PBE run on Cs2Sn2Cl3Br3 (P-4m2), +2.4% uniaxial strain along [100] finished: c-axis lattice parameter = 11.51 angstrom, mass per unit volume = 3.589 g cm⁻³, average nearest-neighbour interatomic distance = 3.112 angstrom, shortest Cs nearest-neighbour distance = 3.988 angstrom, longest Cs–neighbour distance in the first coordination sphere = 4.226 angstrom, ⟨ε_⊥⟩ = -0.356 %
MACE-MPA-0 (machine-learned potential) run on Mg3Co5O8 (P3m1) (remark: not the ground state) finished: volume = 12.3 A^3/atom
PBEsol run on WMoSe4, ultrathin sheet finished: ionization potential (IP) = 5.26 eV
PBEsol run on cubic perovskite lanthanum aluminum oxide finished: lowest zone-centre optic mode frequency (negative when imaginary) = 150.8 cm-1
MACE-MPA-0 (machine-learned potential) run on Ba2PbSnO6 (P4/mmm), [100] axis strained uniaxially by -1.5% finished: E_strained − E_unstrained = 1.829 meV atom⁻¹, uniaxial normal stress (compression negative) = -2.527 GPa
r2SCAN run on BaSi6N8 (Imm2), +1% biaxial strain in the (100) plane finished: effective mass of electrons = 1.04 mₑ
PBE run on tungstic oxide (P1), biaxially strained by -0.75% in the (001) plane (remark: doubtful) finished: m_h* (harmonic average over directions) = 2.675 mₑ
PBEsol run on TiTaAl6 (C2/m), biaxially strained by -1% in the (001) plane finished: longest Ti–neighbour distance in the first coordination sphere = 2.871 angstrom, out-of-plane strain ε_⊥ for the (001) orientation = 0.610 %
HSE06@PBE run on KO3Cl (R3m), same cell size and shape as KO3Br finished: computed smallest valence-to-conduction band gap at the same k-point = 6.891 eV [experimental value: unstrained KO3Cl (P21/m): band gap 8.0 eV (reflection and photoemission yield spectra)]
PBEsol run on YPb3 (Pm-3m), same cell size and shape as CaPb3 finished: average nearest-neighbour interatomic distance = 3.441 angstrom, ⟨d⟩ from the Y site to its 12 NNs = 3.441 angstrom
PBEsol run on MoFeP (Pnma), +1% uniaxial strain along [001] finished: volume = 11.8 A^3/atom
HSE06 run on cubic spinel cadmium dichromium tetraoxide, ferromagnetic order finished: net magnetization = 0.86 μ_B/atom
r2SCAN run on ZrNbSi4 (C2/m) finished: E_form = -0.51 eV per atom
LDA run on Sr2HfNbO6 (P4/mmm), at 9 GPa finished: electronic DOS in a window of about ±0.2 eV centered on the Fermi energy = 0.202 states/eV per atom
HSE06 run on Hf3SiO8 (P2/m) finished: computed bandgap = 4.69 eV
RPBE+D3(BJ) run on Ga2AlAs3 (P3m1), -2.25% biaxial strain in the (0001) plane, other dimensions held finished: effective mass of electrons = 0.07 mₑ
PET-OMat-S (machine-learned potential) run on Al2Se3 (P61) finished: volume = 25.7 A^3/atom [experimental value: Al2Se3 (Cc): volume 24.63 Å³/atom (diffraction)]
MACE-MPA-0 (machine-learned potential) run on In3N2Sb (I-4m2) finished: E_form = 0.17 eV per atom
HSE06 run on Sc2O2Te (I4/mmm), [001] axis strained uniaxially by +2% finished: computed smallest valence-to-conduction band gap at the same k-point = 2.407 eV
PBEsol run on MnFePt6 (P4/mmm) finished: E_form = -0.25 eV per atom
PBEsol run on LiMnSeTe (Cm), +3% uniaxial strain along [100] finished: electronic DOS in a window of about ±0.4 eV centered on the Fermi energy = 0.251 states/eV per atom, maximum local spin moment = 3.893 μ_B, uniaxial normal stress (compression negative) = 1.219 GPa
PBE+D3(BJ) run on HfPtS4 (P2/m) finished: E_form = -0.99 eV per atom
PBEsol run on TiSi2O6 (C222) finished: mass per unit volume = 2.362 g cm⁻³, average nearest-neighbour interatomic distance = 1.639 angstrom, unit cell dimension a = 5.142 angstrom, b lattice parameter = 9.411 angstrom, c-axis lattice parameter = 5.811 angstrom, ⟨d⟩ from the Ti site to its 4 NNs = 1.797 angstrom
PBEsol run on Mg2CdCaSe4 (Cm) finished: Debye temperature from elastic constants = 172.2 K
r2SCAN run on Pd3Al (Pm-3m), on the lattice of Ni3Al (remark: without LO-TO splitting) finished: highest Γ-point phonon frequency = 429 cm-1
PBEsol run on post-perovskite calcium iridate finished: electronic DOS in a window of about ±0.2 eV centered on the Fermi energy = 0.563 states/eV per atom, spin polarization around the Fermi energy = -11.64 %, maximum local spin moment = 0.271 μ_B
PBEsol run on HfSiC2 (P63mc) finished: unit cell dimension a = 3.281 angstrom, c-axis lattice parameter = 11.11 angstrom, mass per unit volume = 7.391 g cm⁻³, average nearest-neighbour interatomic distance = 1.964 angstrom
PBEsol run on θ-tantalum mononitride, at 12 GPa finished: unit cell dimension a = 2.894 angstrom, c-axis lattice parameter = 2.848 angstrom, mass per unit volume = 15.67 g cm⁻³, average nearest-neighbour interatomic distance = 2.195 angstrom, shortest Ta nearest-neighbour distance = 2.195 angstrom, longest Ta–neighbour distance in the first coordination sphere = 2.195 angstrom [experimental value: TaN (B_h, P-6m2) at ambient pressure: a = 2.936, c = 2.885 Å; TaN (hexagonal, P-62m) at ambient pressure: density 14.36 g/cm³ (theoretical density)]
PBEsol+U run on MnHfO3 (R3c), ε_biax = +1.5% in the (0001) plane, all other strains zero finished: net magnetization = 0.00 μ_B/atom
PET-OMat-S (machine-learned potential) run on Mn6FeCu (Pm-3) finished: bulk modulus B_0 = 119 GPa
optB88-vdW run on Cd4SeTe3 (R3m), biaxially strained by +1% in the (10-10) plane finished: volume = 35.4 A^3/atom
PBE run on CaPbHfTiO6 (I-4), +2% biaxial strain in the (110) plane finished: c-axis lattice parameter = 8.307 angstrom, mass per unit volume = 7.171 g cm⁻³, average nearest-neighbour interatomic distance = 2.080 angstrom, shortest O nearest-neighbour distance = 1.928 angstrom, longest O–neighbour distance in the first coordination sphere = 2.215 angstrom, out-of-plane strain ε_⊥ for the (110) orientation = -1.370 %